DFT results

With rev-vdW-DF2, we obtain for Ti3S4Se2 in #156 (in the unit cell of Hf3S4Se2) (remark: doubtful: the gap is so narrow that the bands may be crossed or inverted) a computed band gap of 0.14 eV.
With GW (G0W0 from r²SCAN), we obtain for ordered In0.75Ga0.25Se in #160 (biaxially strained by +3% in the (0001) plane) a computed band gap of 0.56 eV.
With HSE06 hybrid DFT, we obtain for ordered K0.5Rb0.5HF2 in #97 (at a pressure of 2 GPa) a computed band gap of 9.30 eV.
With HSE06 hybrid DFT, we obtain for BiYCsH in #156 (in the unit cell of CsInBiH) a computed band gap of 2.34 eV.
With HSE06 hybrid DFT, we obtain for Mg3N2 in R-3c a computed band gap of 2.35 eV. Experimentally, Mg3N2 (anti-bixbyite, Ia-3) has a band gap of 2.8 eV.
Calculations on CuNbO3 in C2/m (+1% biaxial strain in the (001) plane) with GW (G0W0 from r²SCAN) yield a computed band gap of 2.33 eV. In experiments on unstrained CuNbO3 (C2/m), the band gap is 2.0 eV (approximate value).
Calculations on Ni2CoRu2 in #12 with HSE06 hybrid DFT (remark: doubtful: the cell isn't fully relaxed) yield a computed band gap of 0.00 eV.
Calculations on Zn4BeSeTe4 in #44 (biaxially strained by +1.5% in the (001) plane) with HSE06 hybrid DFT yield a computed band gap of 2.33 eV.
Calculations on ordered InAs0.8Sb0.2 in #160 (at a pressure of 0.5 GPa) with r²SCAN0 yield a computed band gap of 0.72 eV.
Calculations on tetradymite Bi2Te2S (shear strain of +3.6% between the [11-20] and [0001] directions) with HSE06 hybrid DFT yield a computed band gap of 0.73 eV. Measurements on unstrained Bi2Te2S (R-3m) find a band gap of 0.22 eV (polycrystal, from the Seebeck coefficient against temperature).
Calculations on Mn5Fe in P-62m (+1.12% shear strain between [11-20] and [1-100]) with HISS yield a computed band gap of 0.00 eV.
With HSE06 hybrid DFT, we obtain for KAg2 in Imma a computed band gap of 0.00 eV.
Calculations on AgCuAl2O4 in P-6m2 (-3.6% biaxial strain in the (0001) plane, other dimensions held) with M06-SX yield a computed band gap of 3.02 eV.
Calculations on Ba2CuAuO4 in P4/mmm (-2% biaxial strain in the (100) plane) with HSE06 hybrid DFT yield a computed band gap of 0.00 eV.
Calculations on In2Te in #166 (at a pressure of 4 GPa) with HSE06 hybrid DFT yield a computed band gap of 0.00 eV.
Calculations on NH4I in #44 with HSE06 hybrid DFT (remark: doubtful: the pseudopotential, basis or grid may have caused an error) yield a computed band gap of 7.92 eV.
Calculations on AlGaNiZn in #99 with SCAN yield a computed band gap of 0.00 eV.
Calculations on digallium trisulfide (Ga2S3) in #44 with DFT-LDA yield a computed band gap of 1.26 eV. Measurements on Ga2S3 (Cc) find a band gap of 2.8 eV.
Calculations on Li3Tl in Fm-3m (at 1.5 GPa) with HSE06 hybrid DFT yield a computed band gap of 0.00 eV.
With DD-PBE0, we obtain for ordered MgTe0.5S0.5 in #8 a computed band gap of 3.56 eV.
Calculations on orthorhombic copper metagermanate (-1% uniaxial deformation along [010]) with TPSSh (remark: not the ground state) yield a computed band gap of 1.91 eV. Experimentally, unstrained CuGeO3 (orthorhombic chain germanate, Pmma) has a band gap of 3.5 eV (optical absorption).
Calculations on SnZrHf2Se8 in #156 (shear strain of +2.4% between the [11-20] and [0001] directions) with M08-SO yield a computed band gap of 2.91 eV.
With r²SCAN50, we obtain for PtSn2S4Se2 in #12 (+1% biaxial strain parallel to (100), zero out-of-plane strain) a computed band gap of 3.12 eV.
Calculations on ZnCdMgS3 in #160 with HSE06 hybrid DFT yield a computed band gap of 2.87 eV.
Calculations on Ga2B3P5 in #44 with TASK yield a computed band gap of 0.64 eV.
Calculations on In3Ga2P3Sb2 in R3m (+3% uniaxial strain along [1-100]) with DFT (PBEsol) yield a computed band gap of 0.00 eV.
Calculations on GaCuBr4 in #82 (in the unit cell of CuAlBr4) with SCAN0 yield a computed band gap of 4.31 eV.
With HSE12, we obtain for FeMn2Ge3 in #65 a computed band gap of 0.00 eV.
Calculations on CsKPdI4 in Pmmm with HSE06 hybrid DFT yield a computed band gap of 1.94 eV.
Calculations on burnt lime (CaO) (biaxially strained by -2% in the (110) plane) with mBJ yield a computed band gap of 5.22 eV. As measured, unstrained CaO (Fm-3m) has a band gap of 7.0 eV.
With HSE06 hybrid DFT, we obtain for GaZnHfSc in #99 a computed band gap of 0.00 eV.
Calculations on ordered MgMnSn0.75Ge0.25 in #107 with SCAN yield a computed band gap of 0.00 eV.